Measurements on SmOBr (P4/nmm) find a formation enthalpy of -941.3 kJ/mol, or -3.252 eV per atom (with estimated heat capacities, at 298 K, by Knudsen effusion). According to r2SCAN+rVV10, SmOBr (P4/nmm) has a formation energy of -3.25 eV/atom.
According to r2SCAN+U, La2ZnMnO6 (C2/m, monoclinic) has a formation energy of -2.91 eV/atom.
At the r2SCAN+U level, BiMn2O2(PO4) (Pnma, orthorhombic) shows a formation energy of -2.16 eV/atom.
When In2S3 (I41/amd) is measured, the formation enthalpy is -355.6 kJ/mol (298 K). At the r2SCAN+rVV10 level, In2S3 (Cm) shows a formation energy of -0.74 eV/atom.
At the r2SCAN level, BaSbF7 (P-1, triclinic) shows a formation energy of -3.14 eV/atom.
According to r2SCAN, alpha-ruthenium tetraphosphide (P21/c, monoclinic) has a formation energy of -0.51 eV/atom.
According to r2SCAN+rVV10, antiperovskite Sr3SnO (Pm-3m) has a formation energy of -1.74 eV/atom.
At the r2SCAN+rVV10 level, AcBr3 (actinium(III) bromide) (P63/m, hexagonal) shows a formation energy of -2.39 eV/atom.
According to r2SCAN, SrGeO3 (strontium metagermanate) (C2/c, monoclinic) has a formation energy of -2.47 eV/atom.
According to r2SCAN+U, Zn4MnO5 (P3m1) has a formation energy of -1.75 eV/atom.
At the r2SCAN+U level, CoO2H (cobalt(III) oxyhydroxide) (R-3m, rhombohedral) shows a formation energy of -1.19 eV/atom.
According to r2SCAN, X2-Lu2SiO5 (C2/c) has a formation energy of -3.62 eV/atom.
According to r2SCAN, BaVO2(AsO4) (P21/c, monoclinic) has a formation energy of -2.39 eV/atom.
At the r2SCAN+rVV10 level, Ag3TaTe4 (P-43m, cubic) shows a formation energy of -0.21 eV/atom.
At the r2SCAN level, Ag6Te2Se (C2/m) shows a formation energy of -0.08 eV/atom.
At the r2SCAN level, AgZn2BO4 (I-42m, tetragonal) shows a formation energy of -1.63 eV/atom.